At the r²SCAN+rVV10 level, the magnesium manganese sulfide MgMnS$_{2}$ (P-4m2) shows an electron effective mass of 1.37 electron masses.

According to TPSS, LaLuO3 (P3m1) (+2.4% biaxial strain in the (0001) plane, other dimensions held) has an energy relative to the unstrained cell of 17.21 meV/atom and a mean in-plane stress, positive in tension of 7.787 GPa.

At the Tersoff (force field) level, an isolated sheet of boron nitride (+2.25% biaxial strain in its plane) shows an energy relative to the unstrained cell of 29.14 meV/atom and a mean in-plane stress, positive in tension of 7.279 N/m.

At the DFT (PBE) level, Sn2CGe (R3m) shows a formation energy of 0.64 eV per atom.

According to PET-OMAD-S (machine-learned potential), zirconium disulfide (P2$_{1}$/c) (-0.75% uniaxial strain along [001]) has a volume of 19.7 Å³ per atom.

In experiments on ZrFe2 (Fd-3m), the volume is 14.83 Å³/atom (diffraction). At the MACE-MPA-0 (machine-learned potential) level, MgCu2-type ZrFe$_{2}$ shows a volume of 14.7 Å³ per atom.

At the HSE06@PBE level, Mg$_{3}$Zn$_{5}$S$_{4}$Se$_{4}$ (Pm) (-0.75% uniaxial strain along [010]) shows a theoretical smallest direct gap of 2.907 eV.

At the MS2 level, the vanadium tantalum carbide V$_{4}$TaC$_{5}$ (I4/mmm) (remark: doubtful: it includes the strain energy of another functional's geometry) shows a formation energy of -0.44 eV per atom.

According to DFT (PBE), MnFe$_{3}$Pt$_{2}$Pd$_{2}$ intermetallic (Pmmm) (remark: doubtful: it includes the strain energy of another functional's geometry) has a formation energy of -0.08 eV per atom.

According to r²SCAN+D3(BJ), the magnesium tin oxide MgSn$_{5}$O$_{6}$ (Cm) (at 9 GPa) has a volume of 14.6 Å³ per atom.

According to DFT-LDA, AuBe intermetallic (R-3m) has a formation energy of 0.09 eV per atom.

Experiment gives HfO2 (Fm-3m) a volume of 11.15 Å³/atom (diffraction). According to SevenNet-l3i5 (machine-learned potential), cubic hafnia has a volume of 10.9 Å³ per atom.

According to DFT (PBEsol), CdZn$_{5}$SeTe$_{5}$ (P3m1) (+2.4% biaxial strain in the (11-20) plane) has a strain normal to the (11-20) plane of -1.768 %.

At the DFT (PBEsol) level, PbMg$_{2}$SeTe$_{2}$ (Imm2) (-1% uniaxial strain along [010]) shows an energy relative to the unstrained cell of 0.208 meV/atom and a uniaxial stress, positive in tension of -0.191 GPa.

According to rev-vdW-DF2, FeBi (Cmcm) (remark: not the ground state) has a volume of 19.9 Å³ per atom.

According to DFT (PBEsol), an isolated sheet of zirconium diselenide (+3% uniaxial strain in its plane, at right angles to a shortest lattice vector) has a lowest optical phonon at the zone centre (negative if imaginary) of 100.4 cm⁻¹.